Calculated properties

We ran r2SCAN meta-GGA on PtNiTi6 in F4_132 ((2+2) SL) and found that its heat of formation is -0.43 eV atom⁻¹.
We ran r2SCAN meta-GGA on Al2PdNiTc2Ti2 in P-4m2 ((2+2) SL) (remark: doubtful: the average over energy may be far from the value at the Fermi level itself, and can even change the other way) and found that its mean density of states in a window of roughly ±0.4 eV centred on EF is 0.267 states/eV per atom.
Experimentally, MnCo2Si (Fm-3m) has a saturation moment per atom of 1.23 μB (L2_1 Heusler). When Heusler MnCo2Si in Fm-3m is calculated with PBEsol+SOC, the net magnetization is 1.25 μB/atom.
When a sheet of Ag2BrI (two layers, turned 180°, I over Ag) is calculated with DFT-LDA (remark: doubtful), the ionization potential (IP) is 6.24 eV.
Experimentally, YGe2 (Cc (tetragonal), I41/amd) has a band gap of 0 eV (a metal, no gap). We ran HSE12s on YGe2 in P6/mmm and found that its computed band gap is 0.00 eV.
When SnAlBaH in P3m1 is calculated with HSE06 hybrid DFT, the effective mass of electrons is 0.33 m_0.
We ran HSE06 hybrid DFT on AgPN2 in I-42d and found that its atomic volume is 10.9 Å3/atom.
When KSbSTe in P21/m is calculated with DFT (PBEsol), the heat of formation is -0.59 eV atom⁻¹.
Experimentally, PdSeS (alloy, Pbca) has a band gap of 0.65 eV. We ran DFT-LDA on PdSeS in P2_12_12_1 and found that its computed band gap is 0.00 eV.
We ran r2SCAN meta-GGA on InAuHf2 in I4/mmm and found that its heat of formation is -0.35 eV atom⁻¹.
When Al3Ta4Si3 in P2/c ((2+2) SL) is calculated with PET-OMat-S (machine-learned potential), the atomic volume is 15.8 Å3/atom.
We ran r2SCAN meta-GGA on InTi2Hf2 in Pmmm ((1+1) SL) and found that its mean interatomic distance between hafnium and its 12 nearest neighbouring atoms is 3.060 Å.
We ran r2SCAN meta-GGA on Sn4Ni2Au2PdCu in P3m1 ((1+1) SL) and found that its theoretical density is 10.67 g cm⁻³, its average nearest-neighbour interatomic distance is 2.642 Å, its unit-cell edge length a is 4.358 Å, its unit-cell edge length c is 10.94 Å, its mean interatomic distance between palladium and its 11 nearest neighbouring atoms is 2.799 Å and its mean interatomic distance between copper and its 11 nearest neighbouring atoms is 2.754 Å.
We ran MACE-MPA-0 (machine-learned potential) on Ru3Ti2Sb2 in R3m and found that its elastic stiffness c44 is 80.69 GPa, its νH is 0.322, its polycrystalline longitudinal sound velocity is 6.071 km s⁻¹, its aggregate shear-wave velocity VS is 3.114 km s⁻¹ and its Debye characteristic temperature from elastic data is 405.5 K.
When InMg2CaO in P4/mmm is calculated with RPA@r2SCAN, the heat of formation is -1.18 eV atom⁻¹.
We ran r2SCAN+rVV10 on TlPbSeBr in R3m and found that its directionally averaged hole effective mass (harmonic mean) is 0.362 m_0.
When SnGaLa6Mg4 in Cmmm ((1+1) SL) is calculated with SevenNet-l3i5 (machine-learned potential), the heat of formation is -0.34 eV atom⁻¹.
In experiments on UOTe (P4/nmm), the volume is 20.12 Å³/atom (diffraction). We ran SevenNet-l3i5 (machine-learned potential) on UOTe in P4/nmm and found that its atomic volume is 20.2 Å3/atom.
In the lab, GaFeCo2 (Fm-3m) shows a saturation moment per atom of 1.292 μB. We ran DFT (PBEsol) on full-Heusler GaFeCo2 and found that its net magnetization is 1.25 μB/atom.
We ran r2SCAN meta-GGA on Ga2Zr6CN in C2/m ((1+1) SL) and found that its mean interatomic distance between nitrogen and its 6 nearest neighbouring atoms is 2.286 Å and its mean interatomic distance between carbon and its 6 nearest neighbouring atoms is 2.303 Å.
We ran HSE06 hybrid DFT on a 2D sheet of PbAt2 (2L, θ = 180°, At aligned over a deeper At atom) and found that its ionization potential (IP) is 6.26 eV.
When CaCoAuSiGe in P-4m2 (4 + 4 superlattice) is calculated with DFT (PBEsol), the heat of formation is -0.45 eV atom⁻¹.
When BiSrHg4As in R3m ((1+1) SL) is calculated with HSE06 hybrid DFT, the computed band gap is 0.00 eV.
When Al2Au2Ni2ZrHf in P3m1 ((1+1) SL) is calculated with DFT-LDA (remark: doubtful: it includes the strain energy of another functional's geometry), the heat of formation is -0.65 eV atom⁻¹.